{"compound": "Pd₂PtAg", "space_group": "#123", "method": "HSE06 hybrid DFT", "calculated band gap Eg [eV]": 0.00}
{"compound": "AgAuAl₂O₄", "space_group": "#187", "method": "r2SCAN meta-GGA", "mh* (harmonic average over directions) [m_e]": 0.482}
{"compound": "Mg₄S₂SeTe", "space_group": "#99", "method": "DFT (PBEsol)", "average electron effective mass [m_e]": 0.31}
{"compound": "Na2BiInTe4", "space_group": "P2/m", "method": "DFT (PBEsol)", "formation energy from the elements [eV per atom]": -0.52}
{"compound": "Au₄Al", "space_group": "#65", "method": "r2SCAN+D4+SOC", "atomic volume [Å³/atom]": 17.7, "experimental value": "Au4Al (P213): volume 16.59 Å³/atom (diffraction)"}
{"compound": "RaInO₆I", "space_group": "#149", "method": "DFT (PBEsol)", "shear modulus (VRH average) [GPa]": 32.60, "VRH Young's modulus [GPa]": 86.28, "elastic stiffness c11 [GPa]": 160.0, "elastic stiffness c12 [GPa]": 88.13, "elastic stiffness c13 [GPa]": 47.09}
{"compound": "Pb₂Sb₂O₄IBr", "space_group": "#6", "method": "mBEEF", "average electron effective mass [m_e]": 0.81}
{"compound": "Ba₂Zn₂SiGa", "space_group": "#187", "method": "PBEsol+D3", "atomic volume [Å³/atom]": 26.1}